{"compound": "Cd2AsI", "space_group": "I-42d", "system": "on the lattice of Cd2AsBr", "method": "GGA-PBEsol", "remark": "without LO-TO splitting", "top zone-centre optical mode [1/cm]": 267}
{"compound": "cubic intermetallic TaFeIrAl", "space_group": "#216", "method": "PET-OMat-S (machine-learned potential)", "remark": "without LO-TO splitting", "top zone-centre optical mode [1/cm]": 294}
{"compound": "1T-TiS2", "space_group": "P-3m1", "system": "+2% uniaxial strain along [11-20], other dimensions held", "method": "DFT-LDA", "remark": "without LO-TO splitting", "top zone-centre optical mode [1/cm]": 381}
{"compound": "L10 AuCu", "space_group": "P4/mmm", "system": "-2.4% uniaxial strain along [001]", "method": "optB88-vdW", "remark": "without LO-TO splitting", "top zone-centre optical mode [1/cm]": 190}
{"compound": "orthorhombic AgAuCuSbSe4", "space_group": "#16", "system": "on the lattice of AgAuCuSbTe4", "method": "PET-MAD-S 1.6 (machine-learned potential)", "remark": "without LO-TO splitting", "top zone-centre optical mode [1/cm]": 205}
{"compound": "orthorhombic Hf3InN (hafnium indium nitride)", "space_group": "#47", "method": "PET-OMAD-S (machine-learned potential)", "remark": "without LO-TO splitting", "top zone-centre optical mode [1/cm]": 595}
{"compound": "trigonal NaRbZnS2 (sodium rubidium zinc sulfide)", "space_group": "#156", "method": "PET-OMat-S (machine-learned potential)", "remark": "without LO-TO splitting", "top zone-centre optical mode [1/cm]": 282}
{"compound": "W4Si3Ge5", "space_group": "Imm2", "system": "at 15 GPa", "method": "r2SCAN meta-GGA", "remark": "without LO-TO splitting", "top zone-centre optical mode [1/cm]": 403}
{"compound": "tetragonal AgAlS2 (silver aluminum sulfide)", "space_group": "#115", "method": "DFT-LDA", "remark": "without LO-TO splitting", "top zone-centre optical mode [1/cm]": 461}
{"compound": "MnRh4", "space_group": "I4/m", "method": "PET-OMat-S (machine-learned potential)", "remark": "not the ground state; without LO-TO splitting", "top zone-centre optical mode [1/cm]": 211}
{"compound": "SiGe", "space_group": "P63mc", "system": "+0.5% biaxial strain in the (10-10) plane", "method": "DFT-LDA", "remark": "without LO-TO splitting", "top zone-centre optical mode [1/cm]": 412, "lab value": "Si0.5Ge0.5 (diamond-type random alloy, Fd-3m): highest zone-centre phonon 490 cm⁻¹ (film, 300 K, Raman scattering)"}
{"compound": "cubic Rb2HgTe (rubidium mercury telluride)", "space_group": "#225", "method": "GGA-PBEsol", "remark": "without LO-TO splitting", "top zone-centre optical mode [1/cm]": 83}
{"compound": "trigonal In2AlNAs2", "space_group": "#156", "method": "r2SCAN meta-GGA", "remark": "without LO-TO splitting", "top zone-centre optical mode [1/cm]": 688}
{"compound": "Na2Li2CaP2", "space_group": "R-3m", "method": "GGA-PBEsol", "remark": "without LO-TO splitting", "top zone-centre optical mode [1/cm]": 411}
{"compound": "tetragonal intermetallic MgScTa", "space_group": "#107", "system": "on the lattice of MgScZr", "method": "PET-MAD-S 1.6 (machine-learned potential)", "remark": "without LO-TO splitting", "top zone-centre optical mode [1/cm]": 201}
{"compound": "monoclinic intermetallic Pb7Sn3", "space_group": "#12", "system": "-1% biaxial strain in the (001) plane", "method": "GGA-PBEsol", "remark": "without LO-TO splitting", "top zone-centre optical mode [1/cm]": 85}
{"compound": "orthorhombic intermetallic Pd5Ag3", "space_group": "#65", "system": "+0.8% uniaxial strain along [010]", "method": "r2SCAN meta-GGA", "remark": "without LO-TO splitting", "top zone-centre optical mode [1/cm]": 201}
{"compound": "3R-NbS2", "space_group": "#160", "method": "rVV10", "remark": "without LO-TO splitting", "top zone-centre optical mode [1/cm]": 369, "lab value": "highest zone-centre phonon 450 cm⁻¹ (3-layer polytype, Raman spectroscopy)"}
{"compound": "GdHBr2", "space_group": "P63/mmc", "method": "HSE06+D3(BJ)", "remark": "without LO-TO splitting", "top zone-centre optical mode [1/cm]": 1164}
{"compound": "MgPtCuPb", "space_group": "F-43m", "method": "PET-OMAD-S (machine-learned potential)", "remark": "without LO-TO splitting", "top zone-centre optical mode [1/cm]": 219}
{"compound": "trigonal CMo2", "space_group": "#164", "system": "+1.5% biaxial strain in the (10-10) plane", "method": "r2SCAN meta-GGA", "remark": "without LO-TO splitting", "top zone-centre optical mode [1/cm]": 602}
{"compound": "tetragonal intermetallic HfPt2Au", "space_group": "#123", "method": "MACE-MPA-0 (machine-learned potential)", "remark": "without LO-TO splitting", "top zone-centre optical mode [1/cm]": 157}
{"compound": "orthorhombic In4NSb3", "space_group": "#38", "method": "PET-MAD-S 1.6 (machine-learned potential)", "remark": "without LO-TO splitting", "top zone-centre optical mode [1/cm]": 442}
{"compound": "Si2N2O", "space_group": "Cmc21", "system": "+4.5% biaxial strain in the (001) plane", "method": "r2SCAN meta-GGA", "remark": "without LO-TO splitting", "top zone-centre optical mode [1/cm]": 979}
{"compound": "trigonal CsAgHfF6 (cesium silver hafnium fluoride)", "space_group": "#149", "system": "+2.25% shear strain between [1-100] and [11-20]", "method": "PET-OMat-S (machine-learned potential)", "remark": "without LO-TO splitting", "top zone-centre optical mode [1/cm]": 559}
{"compound": "Ba2Al2O5", "space_group": "C2/m", "method": "r2SCAN meta-GGA", "remark": "without LO-TO splitting", "top zone-centre optical mode [1/cm]": 737}
{"compound": "rhombohedral CaZn3Se3Te", "space_group": "#160", "method": "HSE06 hybrid DFT", "remark": "without LO-TO splitting", "top zone-centre optical mode [1/cm]": 259}
{"compound": "tetragonal Rb2WOCl5", "space_group": "#107", "system": "+1.5% uniaxial strain along [001]", "method": "PET-OMat-S (machine-learned potential)", "remark": "without LO-TO splitting", "top zone-centre optical mode [1/cm]": 874}
{"compound": "rhombohedral ordered In0.5Ga0.5S0.75Se0.25", "space_group": "#160", "method": "SevenNet-0+D3(BJ) (machine-learned potential)", "remark": "without LO-TO splitting", "top zone-centre optical mode [1/cm]": 311}
{"compound": "rhombohedral BaTa2As2O11", "space_group": "#166", "system": "+2.4% biaxial strain in the (11-20) plane", "method": "GGA-PBEsol", "remark": "without LO-TO splitting", "top zone-centre optical mode [1/cm]": 1026}
{"compound": "monoclinic SrZrP2O8", "space_group": "#12", "method": "GGA-PBEsol", "remark": "without LO-TO splitting", "top zone-centre optical mode [1/cm]": 1181}
{"compound": "rhombohedral Ga2Al5P4Bi3", "space_group": "#160", "method": "r2SCAN meta-GGA", "remark": "without LO-TO splitting", "top zone-centre optical mode [1/cm]": 438}